[r2SCAN meta-GGA] Al7N8Sc (Cm, No. 8): linear pressure coefficient of Eg = 38.4 meV/GPa, calculated ∂Eg/∂(ln V) = -7.60 eV, bulk modulus (K) = 198 GPa
[r2SCAN+rVV10] AuSb5 (C2/m, No. 12): Fermi-level density of states g(EF) in the presence of SOC = 0.44 per eV per atom
[r2SCAN+U] Cl8KLiNp2 (P-1, No. 2): formation energy relative to the convex hull = 92 meV/atom, ρ_calc = 3.66 g cm⁻³
[r2SCAN + SOC] PbC2O4·2H2O (Pnma, No. 62): valence-band spin-splitting energy = 0.00 meV, valence-band spin-splitting coefficient α = 0.00 eV Å, spin-splitting energy ΔE (CB) = 0.00 meV, conduction band spin splitting parameter αc = 0.00 eV Å
[r2SCAN meta-GGA] Co4GeMn3 (I4/mmm, No. 139): saturation magnetic polarisation Js = 1.65 T, Fermi-level spin polarization = 91 %
[r2SCAN meta-GGA] Ga11Mg3 (Immm, No. 71): plasma frequency ωp = 6.58 eV, root mean square (RMS) electron velocity on the Fermi surface = 9.92 ×10⁵ m/s, ρλ = 12.1 ×10⁻¹⁶ Ω m², lowest plasma frequency ωp = 5.62 eV, largest principal value of ωp = 7.39 eV, ρ × λ (best axis) = 9.83 ×10⁻¹⁶ Ω m²
[r2SCAN meta-GGA] Ce2YbPdPt2Sn3 (Amm2): Sn 5s orbital occupancy per atom = 1.3, occupied Sn 5s band center relative to the Fermi level = -7.66 eV, Sn 5p orbital occupancy per atom = 2.7, occupied Sn 5p band center relative to the Fermi level = -2.86 eV
[r2SCAN+rVV10] Cl4K2NaRb (Cmcm, No. 63): modulus of the potassium nuclear quadrupole coupling e²Qq/h = 1.30 MHz, frequency of the uppermost K NQR line = 0.654 MHz, zz component of the Na electric-field-gradient tensor in its principal axis system = 0.41 ×10²¹ V/m², electric field gradient asymmetry η at the sodium nucleus = 0.44, modulus of the sodium nuclear quadrupole coupling e²Qq/h = 1.03 MHz, frequency of the uppermost Na NQR line = 0.532 MHz
[r2SCAN meta-GGA] AuC2SbY4 (P-6m2, No. 187): DOS at the Fermi level = 0.46 per eV per atom
[r2SCAN meta-GGA] MgPt2Sr8 (C2/m, No. 12): Bader partial charge averaged over Sr sites = 0.97 e, Bader partial charge averaged over Mg sites = -2.16 e, Bader partial charge averaged over Pt sites = -2.82 e
[HSE06 hybrid DFT] BaCe(PO4)2 (C2/c): calculated lowest direct bandgap = 3.11 eV, calculated band gap including spin-orbit coupling = 2.98 eV, calculated SOC-corrected minimum direct gap = 2.98 eV
[GW (G₀W₀@r2SCAN)] 2H-MoSe2 (P63/mmc): calculated lowest direct bandgap = 1.76 eV, QP renormalization factor Z_VBM = 0.74, Z(CBM) = 0.75, calculated band gap including spin-orbit coupling = 1.27 eV, calculated SOC-corrected minimum direct gap = 1.71 eV; vs experimental value: smallest direct gap 1.69 eV (2H, single crystal, 77 K, A exciton series limit, E perpendicular to c, exciton absorption series), band gap 1.08 eV (2H, 300 K, photocurrent spectroscopy)